First-principles data

CuC6H8O4·2H2O (P-1) was studied in r²SCAN+rVV10, where its V/N equals 8 Å³/atom. As measured, CuC6H8O4·2H2O (P-1) has a volume of 8.52 Å³/atom (293 K, diffraction). La8Co3Pt2 (C2/m) was studied in DFT (r2SCAN), where its V/N equals 30 Å³/atom. Within DFT (r2SCAN), Ca3Ag2Ge4 (C2/m) is found to have a V/N of 23 Å³/atom. Within DFT (r2SCAN), TaFeRhGa (F-43m) is found to have a V/N of 14 Å³/atom. Within DFT (r2SCAN), VPd6Au5 (Cmmm) is found to have a V/N of 16 Å³/atom. C15H13FN2O (C2) was studied in r²SCAN+rVV10, where its V/N equals 9 Å³/atom. V5Mo (P-3m1) was studied in DFT (r2SCAN), where its V/N equals 14 Å³/atom. Within DFT (r2SCAN), Mg3ZrNi8 (P3m1) is found to have a V/N of 13 Å³/atom. Within DFT (r2SCAN), La5Pt3 (P63/mcm) is found to have a V/N of 28 Å³/atom. Ca2LaAu6 (P6/mmm) was studied in DFT (r2SCAN), where its V/N equals 23 Å³/atom. Sr2BiF (Cmce) was studied in r²SCAN+rVV10, where its V/N equals 31 Å³/atom. Within DFT (r2SCAN), La2NiScS5 (Cmc21) is found to have a V/N of 21 Å³/atom. CsLi4NbO5 (P-1) was studied in DFT (r2SCAN), where its V/N equals 12 Å³/atom. SrInTaO5 (C2/c) was studied in DFT (r2SCAN), where its V/N equals 15 Å³/atom. Y3O3Te (R-3) was studied in DFT (r2SCAN), where its V/N equals 20 Å³/atom. NaAgPb2I6 (R3) was studied in r²SCAN+rVV10, where its V/N equals 39 Å³/atom. Within r²SCAN+rVV10, YInTe2 (R-3m) is found to have a V/N of 33 Å³/atom. Within DFT (r2SCAN), Mg2Pd4Pt2B (I4/mmm) is found to have a V/N of 15 Å³/atom. Within DFT (r2SCAN), BaIr3Si2 (P6/mmm) is found to have a V/N of 17 Å³/atom. Within r²SCAN+rVV10, Cs3Np3ZrSe8 (R-3m) is found to have a V/N of 35 Å³/atom. Within DFT (r2SCAN), BaRu2Ge2 (Fddd) is found to have a V/N of 22 Å³/atom. Within r²SCAN+rVV10, CsLaZn2Br8 (R-3) is found to have a V/N of 33 Å³/atom. Ta4Nb2Zn3C3 (C2/c) was studied in DFT (r2SCAN), where its V/N equals 14 Å³/atom. Within DFT (r2SCAN), La8CoNiIr2 (Cmmm) is found to have a V/N of 33 Å³/atom. KLiInF5 (C2/c) was studied in DFT (r2SCAN), where its V/N equals 15 Å³/atom. Within DFT (r2SCAN), Mn3Ir (P4/mmm) is found to have a V/N of 14 Å³/atom. Within r²SCAN+U, RbNa2CeCl6 (R3) is found to have a V/N of 30 Å³/atom. BaMg2BiSb (P3m1) was studied in r²SCAN+rVV10, where its V/N equals 33 Å³/atom. KTl2RuBr8 (P2/m) was studied in r²SCAN+rVV10, where its V/N equals 31 Å³/atom. Within DFT (r2SCAN), La4PtAg (F-43m) is found to have a V/N of 30 Å³/atom. Within DFT (r2SCAN), VPd6Sn (P4/mmm) is found to have a V/N of 15 Å³/atom. La2RhIr3Sb4 (P-4m2) was studied in DFT (r2SCAN), where its V/N equals 22 Å³/atom.